## vacancy-ordered double perovskite Cs2HfBr6
HSEsol results
computed smallest valence-to-conduction band separation at the same k-point: 4.41 eV
bandgap calculated with spin–orbit coupling (SOC): 4.25 eV
theoretical density: 4.77 g/cm^3
E_hull (compound itself excluded from the hull): -99 meV atom⁻¹

## Cs2TiBi2 intermetallic (Ibam)
DFT (PBE) results
magnetic moment per atom: 0.00 μB/atom

## NaPt2Ga (P63/mmc), no spin
DFT (r2SCAN) results
formation energy: -0.41 eV/atom

## (H2S)(Br2) (Imm2)
r²SCAN+rVV10 results
magnetic moment per atom: 0.00 μB/atom

## KSnSb (P63mc)
DFT (PBE) results
average volume per atom: 38.2 Å3/atom
observed: volume = 35.89 Å³/atom (diffraction)

## calcium bismuth chromium oxide Ca2BiCrO6 (Cmc21)
r²SCAN+U results
formation energy: -2.44 eV/atom

## iron hafnium bromide Fe2HfBr10 (P2/c)
r²SCAN+rVV10 results
computed energy gap: 1.00 eV

## Co2CuAl3 intermetallic (P-3m1)
DFT (r2SCAN) results
theoretical density: 6.04 g/cm^3
E_hull (compound itself excluded from the hull): 28 meV atom⁻¹
cohesive energy E_c: 4.43 eV/atom
density of states at the Fermi energy: 0.21 per eV per atom

## yttrium iron bromide YFeBr (P-3m1), metal: Li, role: anode
r²SCAN+rVV10 results
average voltage vs. Li down to 0.05 V: 0.53 V
Li storage capacity down to 0.05 V: 119 mAh/g
volume change on Li uptake down to 0.05 V: 19 %

## Mn3Ni4Sn (I4/mmm)
DFT (r2SCAN) results
average volume per atom: 13.1 Å3/atom

## rubidium copper bromide RbCu3Br4 (P2)
hybrid DFT (HSE06) results
computed energy gap: 3.16 eV

## Mn2(CO3)F2 (C2)
DFT (r2SCAN) results
maximum magnetic moment on an individual atom: 4.03 Bohr magnetons
magnetic polarization J: 0.00 T
energetic preference for ferromagnetism over the lowest-lying alternative ordering: -36 meV per magnetic atom

## MnCo intermetallic (R-3m)
DFT (r2SCAN) results
remark: the magnetic order is undecided
maximum magnetic moment on an individual atom: 3.37 Bohr magnetons
magnetic polarization J: 0.00 T
abs(P(E_F)): 0.0 %
energetic preference for ferromagnetism over the lowest-lying alternative ordering: -4 meV per magnetic atom

## KCu2F6 (I41/amd)
DFT (r2SCAN) results
maximum magnetic moment on an individual atom: 0.98 Bohr magnetons
magnetic polarization J: 0.00 T
abs(P(E_F)): 0.0 %
energetic preference for ferromagnetism over the lowest-lying alternative ordering: -41.8 meV per magnetic atom

## CaGeOsO5 (C2/c)
DFT (PBEsol) results
average volume per atom: 12.3 Å3/atom

## cesium beryllium cobalt selenide Cs2BeCo2Se4 (P42/nnm)
DFT (r2SCAN) results
maximum magnetic moment on an individual atom: 2.28 Bohr magnetons
magnetic polarization J: 0.00 T
energetic preference for ferromagnetism over the lowest-lying alternative ordering: -113 meV per magnetic atom

## xenotime-type LuAsO4
r²SCANh results
magnetic moment per atom: 0.00 μB/atom

## barium platinum telluride BaPtTe2 (Cmcm)
hybrid DFT (HSE06) results
average volume per atom: 34.6 Å3/atom

## strontium bromide Sr2Br3 (P63mc)
HSEsol results
formation energy: -2.09 eV/atom

## Li2La2Co15 (R-3m)
DFT (r2SCAN) results
average volume per atom: 13.4 Å3/atom

## Tl2CdBrCl3 (Ama2)
DFT (PBE) results
average volume per atom: 35.7 Å3/atom

## Cs2PtHg intermetallic (Fm-3m)
hybrid DFT (HSE06) results
computed energy gap: 0.72 eV

## rhombohedral CsPbF3
DFT (PBEsol) results
proportion of the positive thermal expansion contribution cancelled by negative-Grüneisen phonons at 300 K in PBEsol: 4 %

## ordered HgSe0.25S0.75 (Pm)
r²SCAN+rVV10 results
magnetic moment per atom: 0.00 μB/atom

## NbOCl3 (P-421m), spin-restricted
r²SCAN+rVV10 results
incompressibility: 18 GPa

## Si3O4F4 (C2)
DD-r²SCANH results
E_g^dir − E_g (DD-r2SCANH): 0.13 eV

## copper aluminum chromium telluride CuAlCr2Te4 (I-4)
r²SCAN+rVV10 results
theoretical density: 5.14 g/cm^3
cohesive energy E_c: 3.42 eV/atom
density of states at the Fermi energy: 0.342 per eV per atom

## Li10Ca3O5(BO3)2 (C2/m)
DFT (r2SCAN) results
formation energy: -2.45 eV/atom

## Cs3Fe5O10 (P1)
r²SCAN+U results
average volume per atom: 20.1 Å3/atom

## MoTeSe (P3m1)
hybrid DFT (HSE06) results
computed smallest valence-to-conduction band separation at the same k-point: 0.30 eV

## NaBF4 (I-4)
DFT (PBE) results
incompressibility: 3 GPa

## VCr2SiB4 (Pmmm)
DFT (PBE) results
formation energy: -0.55 eV/atom